Simulation summary

compound & space group & system & experiment & theory & theoretical minimum direct band gap [eV] \\
\hline
SnPbCs4Se6 & No. 8 & biaxial ε∥ = +2%, (001) plane & - & DFT (LDA) & 0.854 \\
Hf2ZrTiO8 & Cmmm & - & - & HSEsol & 4.146 \\
CuPt-ordered Ga2PAs & - & - & GaP0.5As0.5 (alloy, F-43m): smallest direct gap 2.04 eV (polycrystal, 1e+17 carriers per cm³, 300 K, electroreflectance) & HSE06@PBE & 1.457 \\
silica (SiO2) & No. 154 & at 9 GPa & SiO2 (P42/mnm) at ambient pressure: optical gap 8.75 eV (single crystal, 290 K, optical absorption threshold) & hybrid DFT (HSE06) & 8.399 \\
ilmenite-type MgGeO3 & R-3 & +1.5% uniaxial strain along [11-20] & unstrained MgGeO3 (Pbca): optical gap 5.68 eV (polycrystal, 295 K, diffuse reflectance) & HSE06@PBE & 5.989 \\
cubic perovskite lead hafnate & - & at 8 GPa & PbHfO3 (perovskite, Pbam) at ambient pressure: band gap 3.4 eV (optical measurement) & HSE06@PBE & 3.524 \\
Zn2Hg3Cd3Se8 & No. 35 & - & - & hybrid DFT (HSE06) & 1.052 \\
AlB3P4 & No. 38 & - & - & DFT (LDA) & 0.567 \\
SnTiPb2O6 & No. 123 & - & - & DFT-PBE & 1.822 \\
Sc2Ge2Te5 & No. 164 & +0.5% strain applied along the [1-100] axis & - & PBEsol0 & 1.681 \\
cubic SrZrO3 & Pm-3m & - & - & RPBE & 3.609 \\
HgMg3O4 & No. 10 & - & - & hybrid DFT (HSE06) & 1.380 \\